DFT results

Q: What does HSE06+D3 give for monoclinic Ga₂Te₂S₃ in #12?
A: The a is 13.17 angstrom, the cell parameter along the b axis is 3.722 angstrom, the cell length c is 9.350 angstrom, the density is 4.394 g/cc, the mean nearest-neighbour (NN) spacing is 2.448 angstrom and the conventional unit-cell parameter β is 126.0 degrees.

Q: What does HISS give for NbAg7 in Fm-3m?
A: The calculated VBM–CBM gap is 0.00 eV.

Task: estimate the N12 result for chalcopyrite ZnGeAs2 in I-42d.
Answer: volume per atom 22.3 Å3/atom
Experimentally, it has a volume of 22.40 Å³/atom (diffraction).

Task: estimate the PBEsol result for CrTi2HfN4 in R3m (at 4 GPa).
Answer: electronic density of states near the Fermi level (within about 0.2 eV) 0.325 states/eV per atom, spin polarisation in the vicinity of the Fermi level -22.09 % and largest on-site spin moment 2.074 Bohr magnetons

Task: estimate the r2SCAN result for tetragonal PdNi₂Zr₅ in #115.
Answer: density 7.720 g/cc, mean nearest-neighbour (NN) spacing 2.681 angstrom, a 5.289 angstrom, cell length c 5.227 angstrom and average Pd-site bond length (2 nearest neighbors) 2.614 angstrom

Q: What does PBE0@PBE give for a 2D sheet of InSe (+1.6% uniaxial strain along the shortest lattice vector)?
A: The calculated VBM–CBM gap is 2.74 eV.

Q: What does PET-OMat-S (machine-learned potential) give for orthorhombic InAu₄Y in #65 (remark: without LO-TO splitting)?
A: The top zone-centre optical mode is 210 cm⁻¹.

Task: estimate the HSE06 result for cubic RhTlCs₂F₆ in #225.
Answer: density 5.652 g/cc, mean nearest-neighbour (NN) spacing 2.320 angstrom, a 9.312 angstrom and average Tl-site bond length (6 nearest neighbors) 2.669 angstrom

Task: estimate the PBEsol result for trigonal Co₈Mo₃Ti in #156.
Answer: enthalpy of formation -0.09 eV/atom

Q: What does r2SCAN give for CsRb3Cd4O2Se4 in P1?
A: The electron band mass is 0.23 m0.

Task: estimate the LDA (VWN) result for BiAsTe3 in R3m.
Answer: calculated VBM–CBM gap 0.27 eV

Task: estimate the BEEF-vdW result for monoclinic SbAsTe₃ in #12 (remark: without LO-TO splitting).
Answer: top zone-centre optical mode 176 cm⁻¹

Task: estimate the r2SCAN result for NaMg5 in P6/mmm (on the lattice of SrMg5).
Answer: bulk modulus B0 24 GPa

Task: estimate the r2SCAN result for hexagonal MoCdF₆ in #194.
Answer: enthalpy of formation -2.29 eV/atom

Task: estimate the mBEEF result for trigonal Ti₂ScSrBa₂O₉ in #164.
Answer: volume per atom 13.2 Å3/atom

Task: estimate the PBEsol result for hexagonal GaAuSc in #187.
Answer: calculated VBM–CBM gap 0.00 eV

Task: estimate the PBEsol result for tetragonal Pt₃Co₄ in #139 (remark: doubtful: the cell is unstable against strain in DFT).
Answer: G_Hill 117.8 GPa, E_Hill 306.2 GPa, c11 464.9 GPa, c12 125.2 GPa, c13 196.3 GPa and c33 339.0 GPa

Task: estimate the MACE-MPA-0 (machine-learned potential) result for trigonal HfGeSi₂O₈ in #143.
Answer: enthalpy of formation -2.77 eV/atom

Task: estimate the r2SCAN+rVV10 result for trigonal Pb₇SiC₄ in #156 (2 GPa).
Answer: electronic density of states near the Fermi level (within about 0.4 eV) 0.291 states/eV per atom

Task: estimate the LDA result for tetragonal TaLuO₄ in #141.
Answer: calculated VBM–CBM gap 4.15 eV

Q: What does HSE06 give for trigonal LuLi₃As₂ in #164?
A: The calculated VBM–CBM gap is 0.67 eV.

Q: What does PBEsol give for D022 Al₃Ta?
A: The volume per atom is 15.6 Å3/atom.
Experiment gives it a volume of 15.75 Å³/atom (293 K, diffraction).

Q: What does MACE-MPA-0 (machine-learned potential) give for Li2BaGeO4 in I-42m?
A: The c44 is 31.33 GPa, the Poisson's ratio from the Hill-averaged bulk and shear moduli is 0.299, the isotropic aggregate VP is 5.327 km/s, the transverse elastic wave velocity in the polycrystal is 2.850 km/s and the Debye temperature derived from elastic moduli is 398.1 K.

Q: What does PBEsol+DMFT give for cubic PtFeMnTi in #216 ((001) plane strained biaxially by +2.25%)?
A: The maximum long-time d-shell magnetic moment in the paramagnetic phase is 3.586 Bohr magnetons and the largest unscreened (instantaneous) d-shell local moment is 3.735 Bohr magnetons.